First-principles data

Calculations on a tin-for-gallium substitution (next to 3 As and 1 P) in CuPt-ordered Ga2PAs (1 in every 14 substituted) with LDA yield a theoretical largest gap near EF of 0.357 eV and a theoretical E_gap (HOMO-LUMO) of 0.000 eV. In the lab, undoped Ga2PAs (alloy, F-43m) shows a band gap of 2.0 eV (300 K). Calculations on SnPb5S4Se2 (P2/m, no. 10) with HSE06 yield a theoretical largest gap near EF of 0.261 eV and a theoretical E_gap (HOMO-LUMO) of 0.261 eV. With LDA, we obtain for a freestanding sheet of tungsten(IV) selenide (WSe2) a theoretical largest gap near EF of 1.668 eV and a theoretical E_gap (HOMO-LUMO) of 1.668 eV. With LDA, we obtain for a neutral Sb-on-Te antisite (site 1 of 4) in a sheet of BiSb3Se2Te4 (20-atom cell) a theoretical largest gap near EF of 0.509 eV and a theoretical E_gap (HOMO-LUMO) of 0.000 eV. Calculations on silicon(IV) oxide (SiO2) (P21, no. 4) with HSE06 yield a theoretical largest gap near EF of 7.402 eV and a theoretical E_gap (HOMO-LUMO) of 7.402 eV. Experiment gives SiO2 (phase not stated) a band gap of 9.0 eV (indirect). With BLYP+D3, we obtain for LiBaP (P-62m, no. 189) a theoretical largest gap near EF of 0.848 eV and a theoretical E_gap (HOMO-LUMO) of 0.848 eV. Calculations on a tantalum-for-niobium substitution in N-phase sodium metaniobate (1 in every 8 substituted) with r2SCAN yield a theoretical largest gap near EF of 3.137 eV and a theoretical E_gap (HOMO-LUMO) of 3.137 eV. When undoped NaNbO3 (Pbcm) is measured, the band gap is 3.26 eV. Calculations on a nitrogen-for-oxygen substitution in lithium aluminium oxide (LiAlO2) (P41212, no. 92) (with 12.5% nitrogen) with PBE yield a theoretical largest gap near EF of 2.942 eV and a theoretical E_gap (HOMO-LUMO) of 0.846 eV. Calculations on a gold-for-lead substitution in lead monoselenide (PbSe) (I4/mmm, no. 139) (12.5% Au-doped, under +1% (001) epitaxial strain) with PBEsol (remark: doubtful) yield a theoretical largest gap near EF of 0.292 eV. As measured, undoped PbSe (phase not stated) has a band gap of 0.26 eV (300 K, thermal band gap). Calculations on a scandium-for-hafnium substitution in 1T-hafnium(IV) sulfide (+3% biaxial strain in the (0001) plane, 1/9 doping) with HSE06 yield a theoretical largest gap near EF of 1.382 eV, a theoretical E_gap (HOMO-LUMO) of 0.000 eV and a largest on-site spin moment of 0.051 Bohr magnetons. Experimentally, undoped HfS2 (P-3m1) has a band gap of 1.9 eV. With PBEsol, we obtain for a sheet of SnGeSSe3 a theoretical largest gap near EF of 0.234 eV and a theoretical E_gap (HOMO-LUMO) of 0.234 eV. With vdW-DF, we obtain for bismuth(I) chloride (BiCl) (C2/m, no. 12) a theoretical largest gap near EF of 0.525 eV and a theoretical E_gap (HOMO-LUMO) of 0.525 eV.